Calculated properties

Q: What does DFT-r2SCAN give for IrMn2O4 in Cmmm?
A: The N(E) within ~0.4 eV of EF is 0.322 states/eV per atom, the spin polarisation near the Fermi level is 74.98 % and the maximum atom-resolved spin moment is 4.069 μB.

Task: estimate the mBEEF result for ZrV2Se4Te2 in P3m1 (spins alternating (10-10) planes).
Answer: net magnetization 0.00 μ_B/atom

Task: estimate the SevenNet-0 (machine-learned potential) result for Bi4GeSe3 in P2/c (remark: doubtful: it relaxed to a cell whose proportions differ from the given one's by over 8%).
Answer: average volume per atom 28.9 Å^3/atom

Q: What does MACE-MPA-0 (machine-learned potential) give for BiNi6Cr in P4/mmm (remark: without LO-TO splitting)?
A: The highest phonon wavenumber at q = 0 (without LO–TO splitting) is 241 1/cm.

Q: What does DFT-PBEsol give for Ni2Cu2RhNb in Imm2 (remark: without LO-TO splitting)?
A: The highest phonon wavenumber at q = 0 (without LO–TO splitting) is 419 1/cm.

Q: What does rVV10 give for GeBi2Sb2S7 in P-3m1?
A: The heat of formation is -0.42 eV/atom.

Q: What does r2SCAN50 give for TlMoOCl4 in C2 (+3% uniaxial strain along [001], other dimensions held)?
A: The net magnetization is 0.14 μ_B/atom.

Q: What does DFT-r2SCAN give for Nb2WTiO8 in Cmmm?
A: The average volume per atom is 11.3 Å^3/atom.

Task: estimate the DFT-PBEsol result for CdBa2Se2F2 in P-4m2 (+3.6% shear strain between [100] and [001]).
Answer: strong optical absorption onset E_onset at 10 μm⁻¹ 3.073 eV, reflectivity at 589 nm 20.64 %, n at 589 nm 2.661, absorption index k at 589 nm 0.097, n at 193 nm 1.622 and absorption index k at 193 nm 1.625

Q: What does r2SCAN+SOC give for SnTi3 in Pm-3m (+2.4% biaxial strain in the (110) plane, other dimensions held)?
A: The calculated VBM–CBM gap is 0.00 eV.

Task: estimate the DFT-r2SCAN result for Ni2BaSb2 in I4/mmm.
Answer: average volume per atom 22.9 Å^3/atom

Task: estimate the LAK result for W2VSi6 in Immm (at 12 GPa).
Answer: N(E) within ~0.2 eV of EF 0.263 states/eV per atom

When LuVO4 (I41/amd) is measured, the volume is 12.80 Å³/atom (298 K, diffraction).
Task: estimate the PET-OMat-S (machine-learned potential) result for scheelite-type lutetium orthovanadate in I41/a.
Answer: average volume per atom 11.6 Å^3/atom

Q: What does GFN1-xTB (tight binding) give for TiSi4C5 in R3m (+2% uniaxial strain along [1-100])?
A: The mh* (harmonic average over directions) is 1.289 mₑ, the total energy per atom referenced to zero strain is 4.193 meV atom⁻¹ and the uniaxial stress (tension positive) is 5.955 GPa.

Task: estimate the DFT-HSE06 result for LiZnSeH in R-3m.
Answer: average volume per atom 16.3 Å^3/atom

Experimentally, unstrained Mn2AlB2 (Cmmm) has an ordered moment of 0.71 μB (for Mn, 1.6 K, neutron powder diffraction).
Q: What does optB88-vdW give for Mn2AlB2 MAB phase in Cmmm (+2.4% biaxial strain in the (100) plane)?
A: The N(E) within ~0.2 eV of EF is 0.503 states/eV per atom, the spin polarisation near the Fermi level is 46.62 % and the maximum atom-resolved spin moment is 0.483 μB.

Q: What does DFT-PBEsol give for L12 Co3Ti in Pm-3m (-0.75% uniaxial strain along [111])?
A: The average nearest-neighbour interatomic distance is 2.491 angstrom and the shortest Ti–neighbor distance in the first coordination shell is 2.491 angstrom.

Q: What does DFT-PBEsol give for La2CoSiGe in Cm (-1.6% uniaxial strain along [100])?
A: The average volume per atom is 21.7 Å^3/atom.

Task: estimate the MS-PBEl result for Sn4Ta2Sc in I4/mmm (remark: doubtful: it includes the strain energy of another functional's geometry).
Answer: heat of formation 0.01 eV/atom

Q: What does SCAN give for WV2HfO10 in P4 (at 10 GPa)?
A: The strong optical absorption onset E_onset at 10 μm⁻¹ is 3.356 eV, the reflectivity at 589 nm is 22.10 %, the n at 589 nm is 2.772, the absorption index k at 589 nm is 0.076, the n at 193 nm is 2.000 and the absorption index k at 193 nm is 1.127.

Task: estimate the DFT-r2SCAN result for Mg2PbZnTe4 in Cm (on the lattice of Mg2CdZnTe4).
Answer: calculated VBM–CBM gap 0.85 eV

Task: estimate the DFT-PBEsol result for ULi2O3 in C2/m.
Answer: heat of formation -2.45 eV/atom

Q: What does WC give for Ni3In2Sn3 in R-3m?
A: The average volume per atom is 18.8 Å^3/atom.

Task: estimate the PET-OMat-S+D3(BJ) (machine-learned potential) result for SnCl2F in I4/mmm (at 4 GPa).
Answer: average volume per atom 27.2 Å^3/atom